Calculated properties

| formula | symmetry | case | method | remark | result | expt. |
|---|---|---|---|---|---|---|
| ZrRhBi | F-43m | +2% biaxial strain in the (001) plane, other dimensions held | SCAN | - | computed minimum direct band gap 1.096 eV | - |
| ordered In0.5Ga0.5S | Pmn21 | - | PET-OMat-S (machine-learned potential) | doubtful: it relaxed to a cell whose proportions differ from the given one's by over 8% | compression modulus 19 GPa | - |
| Au1 Sr2 | Pnnm | - | HISS | without LO-TO splitting | highest optical phonon frequency at Γ 127 cm-1 | - |
| Ba1 Bi1 F1 Mg1 | P4/nmm | +1% biaxial strain in the (001) plane | r2SCAN | - | computed band gap Eg 1.38 eV | unstrained Ba1 Bi1 F1 Mg1 (LaOAgS-type (1111) tetragonal, P4/nmm): band gap = 0.9 eV (powder, diffuse reflectance) |
| K2LaYO4 | P2/m | +2.25% shear strain between [010] and [001] | r2SCAN | - | low-frequency dielectric constant 16.1 | - |
| ordered KMgP0.5Sb0.5 | P4mm | - | M06 | - | computed minimum direct band gap 2.588 eV | - |
| C1 Si6 Sn3 | Imm2 | at 4 GPa | r2SCAN | without LO-TO splitting | highest optical phonon frequency at Γ 520 cm-1 | - |
| Bi4 Ge1 Te7 | P-3m1 | -0.8% uniaxial strain along [11-20] | r2SCAN+rVV10 | - | cell volume per atom 33.4 Å^3/atom | - |
| Al2 In1 N1 P2 | I-4m2 | +0.75% shear strain between [100] and [001] | PBEsol | without LO-TO splitting | highest optical phonon frequency at Γ 484 cm-1 | - |
| ordered In0.25Ga0.75P0.75Sb0.25 | P3m1 | at 3 GPa | PBE0 | - | computed minimum direct band gap 1.000 eV | - |
| Cl4 In2 K1 Tl1 | P2/m | - | GW (G0W0 from HSE06) | - | computed minimum direct band gap 3.530 eV | - |
| In1 N1 | F-43m | +1% uniaxial strain along [110] | WC | - | cell volume per atom 15.9 Å^3/atom | unstrained In1 N1 (P63mc): volume = 15.39 Å³/atom (diffraction) |
| Ti2PtN | R-3m | on the lattice of Ti2RhN | HISS | - | computed band gap Eg 0.00 eV | - |
| ordered Nb4Al0.5Ga0.5Ge | P422 | - | PBEsol | - | compression modulus 185 GPa | - |
| Ir3 Ru1 Sr8 | Pm-3m | +2% uniaxial strain along [111], other dimensions held | PBEsol | - | strain energy 1.801 meV atom⁻¹; uniaxial stress σ (positive in tension) 0.947 GPa | - |
| YZrZn2 | Fm-3m | - | r2SCAN+D3(BJ)-ATM | - | computed band gap Eg 0.00 eV | - |
| Ca1 Cu2 Sn2 | C2/m | -1% uniaxial strain along [001] | PBEsol | without LO-TO splitting | highest optical phonon frequency at Γ 226 cm-1 | - |
| Ca1 P4 Sr2 Zn2 | C2/m | - | r2SCAN | - | formation energy -1.03 eV/atom | - |
| ScRu3B2 | P6/mmm | on the lattice of LuRu3B2 | HSE06 | - | electronic density of states near the Fermi level (within about 0.2 eV) 0.509 states/eV per atom | - |
| CaCuP | P63/mmc | - | LDA | - | cell volume per atom 17.2 Å^3/atom | - |
| C5 Hf1 Si4 | P3m1 | - | r2SCAN | - | wavenumber of the lowest-lying optical phonon at the Brillouin zone centre (negative if imaginary) 36.99 cm-1; average electronic part of the relative permittivity 8.610; long-wavelength refractive index n∞ averaged over polarisation directions 2.934 | - |
| ordered Y3MgAl0.5In1.5 | I4mm | - | r2SCAN | - | cell volume per atom 26.2 Å^3/atom | - |
| TaCoCu4 | F-43m | - | r2SCAN | doubtful: a missing or small moment may come from starting with too little spin, or none | electronic density of states near the Fermi level (within about 0.2 eV) 0.367 states/eV per atom | - |
| Ca1 Ge1 Mg1 | Pnma | - | revPBE0 | - | computed minimum direct band gap 1.025 eV | - |
| Cd3HgF8 | Pm | - | r2SCAN | - | mean bond length at the Hg site for 7-fold coordination 2.376 Å; mean bond length at the Cd site for 7-fold coordination 2.320 Å | - |
| Al1 O4 V1 | Cmcm | - | HSE06+BSE | - | lowest direct exciton binding energy 1.277 eV; lowest optically allowed excitonic transition energy 3.471 eV; RI at 589 nm (incl. excitons) 2.099 | - |
| ScTe | P4/nmm | - | HSE06 | - | electronic density of states near the Fermi level (within about 0.2 eV) 0.550 states/eV per atom; mean Fermi speed 4.124 10⁵ m/s | - |
| ordered Cd0.4Zn0.6S0.4Se0.6 | Imm2 | -2.25% uniaxial strain along [010], other dimensions held | r2SCAN | - | computed band gap Eg 1.59 eV | - |
| Nb1 Pd8 V3 | C2/m | - | r2SCAN | - | wavenumber of the lowest-lying optical phonon at the Brillouin zone centre (negative if imaginary) 98.85 cm-1 | - |
| LaCuZnAl2 | I-4m2 | on the lattice of LaAuZnAl2 | r2SCAN | - | ρ × λ parallel to the c axis 12.08 10⁻¹⁶ Ω m² | - |
| KNaBa2Br6 | R3 | +1.5% biaxial strain in the (0001) plane | PBEsol | - | cell volume per atom 38.6 Å^3/atom | - |
| Ag1 Ca2 Cu1 P2 | P-6m2 | - | vdW-DF2 | - | formation energy -0.81 eV/atom | - |